## monoclinic FeNiP2S6 [C2, no. 5]
vdW-DF-cx results
net magnetic moment: 0.20 μB per atom

## hexagonal cobalt(II) telluride [P63/mmc, no. 194], (0001) in-plane biaxial strain of -0.75%
MACE-MPA-0 (machine-learned potential) results
remark: without LO-TO splitting
highest zone-center phonon frequency: 231 cm⁻¹

## Ge [Ia-3]
Tersoff (force field) results
energy relative to the lonsdaleite structure: 262.9 meV/atom

## gamma-copper(I) chloride
DFT-PBEsol results
volume: 18.6 Å³ per atom
measured: volume = 19.90 Å³/atom (diffraction)